Computed values

* Sr-Mg-Zn-Bi compound SrMgZnBi₂ in P3m1: HSE06+D3 volume 28.6 Å³/atom
* tungsten carbide (W₂C) in Pnma: r2SCAN net moment 0.00 μB/atom
* ordered Cs₀.₈Rb₀.₂I in I4/m: HSE06 calculated band gap 4.86 eV
* Eu-Ru-Ga compound EuRuGa₂ in Cmcm: r2SCAN density 8.28 g/cm³, cohesive energy 3.98 eV/atom, states at Fermi level 0.723 per eV per atom
* cadmoselite (CdSe): PBE density 5.34 g/cm³, energy above competing phases -376 meV/atom, cohesive energy 2.31 eV/atom; vs measured: density 5.66 g/cm³ (cadmoselite, wurtzite type, X-ray density), cohesive energy 484 kJ/mol (heats of formation)
* Cs-Pt-Ga compound CsPt₂Ga in I4̄2d: PBE energy of formation 0.08 eV/atom
* RbAsF6 in R-3m: r2SCAN electronic permittivity by r2SCAN 1.99
* RbScInSe3 in C2/m: r²SCAN+rVV10 energy above competing phases 34 meV/atom
* Ni9Bi in I4/mmm: r2SCAN (remark: the magnetic order is undecided) net moment 0.60 μB/atom
* barium copper oxide (BaCu₂O₄) in Fmmm: r2SCAN density 4.98 g/cm³, cohesive energy 4.47 eV/atom
* sodium gold niobium oxide (Na₂AuNbO₂) in P6̄m2: r2SCAN volume 13.7 Å³/atom
* MnCr2VSe6 in R-3: r2SCAN volume 21.0 Å³/atom
* GeAs in C2/m: r2SCAN density 4.92 g/cm³, energy above competing phases -13 meV/atom, cohesive energy 3.44 eV/atom; vs measured: density 5.37 g/cm³ (SiAs type, directly measured density)
* barium strontium platinum hydride (BaSrPtH₆) in Aea2, start: r²SCAN: GW (G₀W₀@r²SCAN) calculated band gap 2.59 eV
* Ca-Gd-Bi compound Ca₃GdBi₃ in P2₁3: r2SCAN volume 31.7 Å³/atom
* tin niobium oxide (SnNbO₃) in P1̄: r²SCAN+rVV10 density 5.38 g/cm³, energy above competing phases 148 meV/atom, cohesive energy 5.98 eV/atom
* Ti2RuCuP2 in P-4m2: r²SCAN+rVV10 volume 13.4 Å³/atom
* Mg3NiO4 in Pm-3m: PBE density 4.29 g/cm³, energy above competing phases 30 meV/atom, cohesive energy 4.91 eV/atom
* magnesium nickel manganese oxide (Mg₂NiMnO₄) in Cc: r²SCAN+U energy of formation -2.32 eV/atom
* zirconium lead sulfide (Zr₂Pb₁₅S₃) in P6̄m2: r2SCAN energy of formation -0.44 eV/atom
* NbReO₂(PO₄)₂ in P1̄: r2SCAN net moment 0.00 μB/atom
* sodium chromium titanium oxide (NaCrTiO₄) in P2/c: r2SCAN calculated band gap 2.10 eV
* strontium iron oxide (SrFeO₃) in R3̄m: r2SCAN largest atomic moment 3.44 μB, magnetisation 0.70 T; vs measured: SrFeO3 (Pm-3m): saturation moment per atom 0.7 μB (in a saturating field, 4 K, pulsed-field magnetization along [111]); SrFeO3 (cubic perovskite, Pm-3m): ordered moment 2.7 μB (for Fe, 77 K, stoichiometric, helical order)
* SrGeOTeSe in P2₁2₁2₁: HSE06+D3 calculated band gap 2.77 eV